DFT results

When ScSbNi2O6 (R3) (-1.5% biaxial strain in the (11-20) plane, other dimensions held) is calculated with HSE06 hybrid DFT (remark: not the ground state; without LO-TO splitting), the highest optical phonon frequency at Γ is 752 cm^-1. Experimentally, unstrained ScSbNi2O6 (R3) has a highest zone-centre phonon of 723 cm⁻¹ (polycrystal, unpolarised Raman).

When Cd2RbCsP2 (P4mm) ((001) biaxial strain, ε = -1.6%) is calculated with PBEsol0+SOC (remark: without LO-TO splitting), the highest optical phonon frequency at Γ is 269 cm^-1.

We ran SevenNet-0 (machine-learned potential) on ZrBiCuS4 (Imma) (remark: without LO-TO splitting) and found that its highest optical phonon frequency at Γ is 316 cm^-1.

When Li3Cs2I5 (C2/m) (at 2 GPa) is calculated with DFT (PBEsol) (remark: without LO-TO splitting), the highest optical phonon frequency at Γ is 350 cm^-1.